Ag2SnTe3 (Cmc21)
functional: PBEsol
remark: without LO-TO splitting
highest Γ-point phonon frequency: 188 cm^-1

orthorhombic Li$_3$TaSe$_2$Te$_2$ (Cmm2, orthorhombic), -0.75% uniaxial strain along [010]
functional: r2SCAN
strain energy E$_s$: 0.071 meV/atom
tension-positive uniaxial stress: -0.089 GPa

rhombohedral SnZnTe$_2$ (R3m, rhombohedral)
functional: rev-vdW-DF2
density: 5.505 g/cm3
average distance from each atom to its closest neighbor: 2.718 angstrom
unit cell dimension a: 4.281 angstrom
lattice parameter c: 25.04 angstrom
⟨d$_{NN}$⟩ (Te site, 3-fold coordination): 2.765 angstrom

hexagonal SrMg$_5$ (P6/mmm, hexagonal)
functional: MACE-MPA-0 (machine-learned potential)
C44: 0.94 GPa
isotropic Poisson ratio (VRH): 0.397

tetragonal CsTl$_2$NbSe$_4$ (I$\bar{4}$2m, tetragonal)
functional: r2SCAN
remark: without LO-TO splitting
highest Γ-point phonon frequency: 314 cm^-1

Rb2Cu2HfS4 (C222)
functional: r²SCAN-L
calculated energy band gap: 2.3 eV

cristobalite-type AlPO$_4$ (I$\bar{4}$, tetragonal)
functional: r2SCAN
V/N: 15 Å³/atom
measured: AlPO4 (P3121): volume = 12.86 Å³/atom (diffraction)

hexagonal CuSnAs (P6$_3$mc, hexagonal)
functional: HSE06
DOS within ~0.2 eV of E$_F$: 0.290 states/eV per atom

ZnSc2O (R3m)
functional: HSE06
V/N: 16 Å³/atom

Na2CaO2 (P-3m1)
functional: HLE16
ε$_∞$ (isotropic average): 2.733
static refractive index n(0) averaged over directions: 1.653
birefringence (n$_e$ − n$_o$): -0.036

tetragonal TaRu$_5$Si$_4$ (P4/mmm, tetragonal), +0.75% biaxial strain in the (110) plane
functional: r2SCAN
DOS within ~0.2 eV of E$_F$: 0.351 states/eV per atom
average of the two in-plane principal stresses (tension taken as positive): 2.810 GPa

RbAsS2 (Cc), +2% biaxial (010) strain at constant perpendicular cell length
functional: r2SCAN
lowest zone-centre optic mode frequency (negative when imaginary): 30.60 cm^-1
ε$_∞$ (isotropic average): 3.848
static refractive index n(0) averaged over directions: 1.962

hexagonal TiO (P$\bar{6}$m2, hexagonal)
functional: GFN1-xTB (tight binding)
remark: without LO-TO splitting
highest Γ-point phonon frequency: 367 cm^-1

KCd2InTe3Se (Cm)
functional: PBEsol
formation energy: -0.5 eV per atom

monoclinic Sc$_2$O$_3$ (C2/m, monoclinic)
functional: HSE06+BSE
E$_B$ of the lowest-lying direct exciton: 0.696 eV
optical gap (lowest bright exciton): 5.044 eV
refractive index at 589 nm including excitonic effects: 2.070
measured: Sc2O3 (Ia-3): refractive index = 1.9943 (single crystal, at 589.3 nm, small-prism refractometry)

Ca2MgCo2 (Immm)
functional: PBEsol
lowest zone-centre optic mode frequency (negative when imaginary): 119.9 cm^-1

tetragonal Y$_3$Ru$_2$Ni (P4/mmm, tetragonal), +1% biaxial strain in the (110) plane
functional: PBEsol
DOS within ~0.2 eV of E$_F$: 0.441 states/eV per atom
strain energy E$_s$: 2.064 meV/atom
average of the two in-plane principal stresses (tension taken as positive): 1.691 GPa

orthorhombic BaSr$_3$SiGe$_3$ (Pmm2, orthorhombic)
functional: HISS
DOS within ~0.2 eV of E$_F$: 0.228 states/eV per atom

tetragonal SrMgMnPt$_2$ (I$\bar{4}$m2, tetragonal)
functional: r2SCAN
remark: not the ground state
magnetic moment per atom: 0.9 Bohr magnetons per atom

rock salt ZnO, -0.5% uniaxial strain along [001]
functional: HSE06+BSE
refractive index at 589 nm including excitonic effects: 2.240
measured: unstrained ZnO (zincite, P63mc): refractive index = 2.013 (at 589 nm)

rhombohedral Na$_5$Sn$_2$ (R$\bar{3}$m, rhombohedral)
functional: r2SCAN
formation energy: -0.2 eV per atom

monoclinic Eu$_2$HfZrP$_4$ (P2/m, monoclinic)
functional: MACE-MPA-0 (machine-learned potential)
remark: not the ground state; without LO-TO splitting
highest Γ-point phonon frequency: 313 cm^-1

tetragonal Ag$_4$BC (P4/mmm, tetragonal)
functional: PBEsol+D3(BJ)
calculated energy band gap: 0.0 eV

orthorhombic CN$_2$OS$_2$ (P2$_1$2$_1$2$_1$, orthorhombic), at 1 GPa
functional: DD-r²SCANH
calculated direct gap E$_g$,dir: 4.784 eV

monoclinic BaHfBi$_2$O$_8$ (C2/m, monoclinic)
functional: PBEsol
V/N: 16 Å³/atom

monoclinic Ir$_2$Rh$_2$Cu (Cm, monoclinic)
functional: PBEsol
V/N: 13 Å³/atom

orthorhombic HfNb$_2$Mo$_3$ (Cmmm, orthorhombic)
functional: PBEsol
DOS within ~0.2 eV of E$_F$: 0.897 states/eV per atom
Hill shear modulus: 68.25 GPa
E$_{VRH}$: 184.5 GPa
orientationally averaged unscreened plasma frequency: 7.424 eV
directionally averaged resistivity–mean free path product: 6.176 10⁻¹⁶ Ω m²
isotropic Poisson ratio (VRH): 0.352

orthorhombic BaAlGaPo$_4$ (I222, orthorhombic)
functional: PET-MAD-S 1.6+D3(BJ) (machine-learned potential)
lowest zone-centre optic mode frequency (negative when imaginary): 27.61 cm^-1

monoclinic Cs$_2$HfCl$_4$Br$_2$ (C2/m, monoclinic), +2% biaxial strain in the (100) plane
functional: vdW-DF3-opt1
V/N: 31 Å³/atom

Fr2RbH3 (I4/mmm)
functional: revTPSS
formation energy: -0.2 eV per atom

tetragonal CuO (P4$_2$/mmc, tetragonal)
functional: PBEsol
DOS within ~0.2 eV of E$_F$: 0.557 states/eV per atom
average electron speed at the Fermi level: 2.982 10⁵ m/s

tetragonal SrLa$_2$Se$_2$F$_4$ (I4/mmm, tetragonal)
functional: DD-RSH-CAM
calculated direct gap E$_g$,dir: 2.875 eV